Simulation summary

r²SCAN run on lithium hexafluorostannate (Li₂SnF₆) in P4₂/mnm finished: enthalpy of formation = -2.98 eV/atom
r2SCAN+rVV10 run on La₃SnN in Pm3̄m finished: enthalpy of formation = -1.19 eV/atom
r2SCAN+rVV10 run on CdBeO2 in Pna21 finished: enthalpy of formation = -2.07 eV/atom
r2SCAN+rVV10 run on KYS₂ in R3̄m finished: enthalpy of formation = -2.21 eV/atom
r²SCAN run on Pd₃As₂Se₂ in P3̄m1 finished: enthalpy of formation = -0.29 eV/atom
HSE06+D3 run on Al₂TeSe in P3̄m1 finished: enthalpy of formation = -0.55 eV/atom
r2SCAN+rVV10 run on Ba2CaF6 in P-3 finished: enthalpy of formation = -4.22 eV/atom
r2SCAN+rVV10 run on Sr2SnP2 in Pnma finished: enthalpy of formation = -0.96 eV/atom
r2SCAN+rVV10 run on Zr₁₁Te₈ in P2/m finished: enthalpy of formation = -0.91 eV/atom
r2SCAN+rVV10 run on vacancy-ordered double perovskite cesium hexachlorostannate in Fm3̄m finished: enthalpy of formation = -1.88 eV/atom
r²SCAN run on ferroelectric sodium nitrite finished: enthalpy of formation = -0.93 eV/atom; vs measured: formation enthalpy -0.93 eV/atom (rhombic, 298 K)
r2SCAN+rVV10 run on UTiO₅ in Pbcm finished: enthalpy of formation = -3.19 eV/atom
r2SCAN+rVV10 run on calcium amide (Ca(NH₂)₂) in C2/m finished: enthalpy of formation = -0.70 eV/atom; vs measured: Ca(NH2)2 (I41/amd): formation enthalpy -383.4 kJ/mol, or -0.5677 eV/atom
r²SCAN run on Tb2W2Si2C in I4/mmm finished: enthalpy of formation = -0.47 eV/atom
r²SCAN run on Y₃Zr₇Pt₆ in Amm2 finished: enthalpy of formation = -0.95 eV/atom
r²SCAN run on TiNb₃Ni₁₂ in Pmm2 finished: enthalpy of formation = -0.31 eV/atom
r²SCAN run on RhOF in Pmn2₁ finished: enthalpy of formation = -1.29 eV/atom
r2SCAN+D4 run on AlGeSe in P3̄m1 finished: enthalpy of formation = -0.57 eV/atom
r2SCAN+rVV10 run on KCu3Te2 in C2/m finished: enthalpy of formation = -0.38 eV/atom
r²SCAN run on copper(II) selenide (CuSe) in P3̄m1 finished: enthalpy of formation = -0.20 eV/atom; vs measured: CuSe (P63/mmc): formation enthalpy -33.5 kJ/mol (powder, 298.15 K, EMF)
r²SCAN run on AcNi₂Ga₃ in Cmcm finished: enthalpy of formation = -0.56 eV/atom
r2SCAN+rVV10 run on orthorhombic SrPbO3 in Pnma finished: enthalpy of formation = -2.00 eV/atom; vs measured: formation enthalpy -949.4 kJ/mol (powder, 298.15 K, isoperibol solution calorimetry in 6M HCl)
r²SCAN run on RhPdIn₂ in Fm3̄m finished: enthalpy of formation = -0.51 eV/atom
r²SCAN run on silver sulfide bromide (Ag₃SBr) in R3 finished: enthalpy of formation = -0.25 eV/atom
r²SCAN run on Mg2Cu2GaAl in Ama2 finished: enthalpy of formation = -0.23 eV/atom
r²SCAN run on Li2Si2O5 in Ccc2 finished: enthalpy of formation = -2.83 eV/atom; vs measured: formation enthalpy -602.5 kcal/mol (298 K, crystalline, from the elements)
HSE06+D3 run on TlPb₂O₂Br in P4/nmm finished: enthalpy of formation = -0.95 eV/atom
r²SCAN run on NiPtGa in C2/m finished: enthalpy of formation = -0.48 eV/atom
r²SCAN run on Au₂ZrSn in Fm3̄m finished: enthalpy of formation = -0.35 eV/atom
r2SCAN+rVV10 run on La₂InGe₂ in P4/mbm finished: enthalpy of formation = -0.88 eV/atom
HSE06+D3 run on yttrium oxybromide (YOBr) in P4/nmm finished: enthalpy of formation = -3.19 eV/atom
optB86b-vdW run on CsSb₄O₆Cl in P6/mmm finished: enthalpy of formation = -1.46 eV/atom